Nd₄TeSe₅ [P2₁/m] by r2SCAN+rVV10 -> E_compound − E_competing phases 5 meV per atom
PdSnTe [P2₁3] by DFT (r2SCAN) -> average volume per atom 24 Å³/atom
AcB₆ [P6̄m2] by DFT (r2SCAN) (remark: the magnetic order is undecided) -> largest atomic magnetic moment 0.07 μ_B, magnetization 0.04 T, magnitude of the spin polarisation of the Fermi-level density of states 2 %
Zr₂Tl [P6₃/mmc] by DFT (r2SCAN) -> ΔEf -0.2 eV atom⁻¹
GaTiF₇ [Imma] by hybrid DFT (HSE06) -> calculated band gap 6.5 eV
Ta₇SnO [I4̄m2] by DFT (r2SCAN) -> ΔEf -0.4 eV atom⁻¹
Mn2Ni3Ga [C2/m], (221) surface by DFT (r2SCAN) -> work function φ 4.7 eV
Li2MgBr4 [I4/mmm] by r2SCAN+rVV10 -> EST (hole) 0.47 eV, depth of the in-gap state of the self-trapped hole 1.69 eV, hole polaron migration barrier 0.05 eV
Gd2Co7-type La₂Co₇ by DFT (r2SCAN) -> largest atomic magnetic moment 1.88 μ_B, magnetization 0.81 T, magnitude of the spin polarisation of the Fermi-level density of states 69 %, ferromagnetic stabilization energy relative to the lowest competing magnetic order 13 meV per magnetic atom [measured: La2Co7 (P63/mmc): saturation moment per atom = 0.733 μB]
monoclinic LaTaO₄ [P2₁/c] by PBEsol, harmonic -> lowest zone-centre optic phonon wavenumber calculated with PBEsol (negative when imaginary) 37 cm⁻¹, PBEsol maximum zone-center phonon frequency without the nonanalytic term 851 cm⁻¹, minimum phonon wavenumber over wave vectors that double the unit cell (DFT-PBEsol, negative when imaginary) 29 cm⁻¹, largest imaginary phonon frequency from PBEsol (shown as negative, 0 if none) 0 cm⁻¹, highest phonon frequency calculated with PBEsol 852 cm⁻¹, average phonon frequency (PBEsol) 329 cm⁻¹ [measured: highest zone-centre phonon = 832 cm⁻¹ (polycrystal, 97.5% dense, infrared reflectivity fit)]
LiIn2S3Cl [P4332] by hybrid DFT (HSE06) -> calculated band gap 3.2 eV
NaCu5S3 [C2/c] by DFT (r2SCAN) -> average volume per atom 16 Å³/atom